Simulation summary

| Compound | Symmetry | Method | Cell volume per atom [Å³ per atom] | observed |
|---|---|---|---|---|
| zircon-type gadolinium vanadate | - | PBEsol, at 300 K with vibrations, on the crystal relaxed again in that | 14 | volume 13.86 Å³/atom (293 K, diffraction) |
| H3PO4 | P21/c | PET-OMat (a learned potential that was trained on PBE), at its own relaxed structure and not DFT's | 11 | volume 9.01 Å³/atom (295 K, diffraction) |
| BeSO4 | I-4 | GGA-PBE | 12 | volume 11.59 Å³/atom (diffraction) |
| B6P | R-3m | HSE06 | 9 | - |
| rhombohedral CuCrO2 (cuprous chromite) | R-3m, #166 | HSEsol | 11 | volume 10.91 Å³/atom (diffraction) |
| γ′-Fe4N | Pm-3m | GGA-PBE | 11 | Fe4N (P-43m): volume 10.89 Å³/atom (diffraction) |
| trigonal CsTa3O6(SeO3)2 | P-3m1, #164 | rVV10 | 16 | volume 15.47 Å³/atom (293 K, diffraction) |
| tetragonal LuNi2B2C (lutetium nickel borocarbide) | I4/mmm, #139 | HSE06 | 10 | - |
| hexagonal Pt2B | P63/mmc, #194 | revTPSS | 12 | - |
| cubic LuN (lutetium nitride) | Fm-3m, #225 | vdW-DF3-opt2 | 13 | volume 13.53 Å³/atom (diffraction) |
| defect chalcopyrite HgGa2Se4 | I-4 | vdW-DF3-opt2 | 26 | - |
| Sr3Cu2Sc2O5S2 | I4/mmm | HSEsol | 15 | volume 15.42 Å³/atom (diffraction) |
| L10 titanium aluminide | - | BEEF-vdW | 16 | - |
| Ru2TiGe | Fm-3m | r2SCAN0 | 13 | - |
| antifluorite Li2Te | Fm-3m | r²SCAN | 23 | volume 22.93 Å³/atom (diffraction) |
| monoclinic Pb3BiV3O12 | Cc, #9 | GGA-PBEsol | 16 | - |